Calculated properties

| Formula | Symmetry | System | measured | Functional | Remark | Result |
|---|---|---|---|---|---|---|
| B2 YZn | Pm-3m | -3% uniaxial strain along [001] | unstrained YZn (Pm-3m): volume = 22.90 Å³/atom (diffraction) | r2SCAN meta-GGA | - | volume 22.4 Å³/atom |
| AlScYN3 | P3m1 | - | - | r2SCAN meta-GGA | - | hole mass (harmonic mean over directions) 0.441 m_e |
| TaWTi2 | F-43m | - | - | SevenNet-l3i5 (machine-learned potential) | - | volume 17.0 Å³/atom |
| L12 Rh3Nb | - | - | volume = 14.43 Å³/atom (diffraction) | revPBE | - | volume 15.0 Å³/atom |
| Al2CuAg | P3m1 | - | - | r2SCAN meta-GGA | - | volume 15.1 Å³/atom |
| PtAg3 | Pm-3m | - | - | DFT (PBEsol) | - | volume 16.1 Å³/atom |
| β-CuPd | - | +2% axial strain along [110] at fixed cross-section | - | MACE-MPA-0 (machine-learned potential) | - | lowest optical phonon at the zone centre (negative if imaginary) 179.2 cm⁻¹ |
| AlCoCu2 | P4mm | - | - | MACE-MPA-0 (machine-learned potential) | without LO-TO splitting | top optical phonon 290 cm-1 |
| cubic barium fluoride | Fm-3m | ε_[110] = +1.5%, uniaxial | - | DFT-LDA | doubtful | hole mass (harmonic mean over directions) 3.182 m_e |
| rock-salt ZnO | Fm-3m | at 3 GPa | ZnO (hexagonal (C6v), P63mc) at ambient pressure: electron mass = 0.28 m_e (single crystal) | DFT-LDA | - | mean electron mass 0.19 m_e |
| GaAg | P-6m2 | - | - | DFT (PBE) | - | resistivity times mean free path, ρλ (along c) 10.34 10⁻¹⁶ Ω m² |
| Pt | Fm-3m | +3% uniaxial strain along [110] | unstrained Pt (Fm-3m): electron–phonon coupling constant = 0.6 (empirical, from tunnelling, Tc and specific heat) | r2SCAN meta-GGA | - | electron-phonon coupling constant λ 0.717; electrons' mean free path at 300 K 5.165 nm |
| MoWN | I-4m2 | in the WMoC lattice | - | DFT (PBEsol) | - | resistivity times mean free path, ρλ (along c) 10.54 10⁻¹⁶ Ω m² |
| B3Sb2As | Imm2 | - | - | DFT-LDA | - | hole mass (harmonic mean over directions) 0.220 m_e; energy of mixing from BAs and BSb in the F-43m structure 34.04 meV/atom |
| NbSiC2 | R3m | - | - | DFT (PBEsol) | without LO-TO splitting | top optical phonon 699 cm-1 |
| TaNbC | P-3m1 | 2 + 2 superlattice | - | r2SCAN meta-GGA | - | density of states within about 0.4 eV of the Fermi level 0.322 states/eV per atom; shear modulus (Hill average) 132.4 GPa; Young's modulus (Hill average) 338.1 GPa; elastic constant C11 461.3 GPa; elastic constant C12 161.4 GPa; elastic constant C13 134.8 GPa |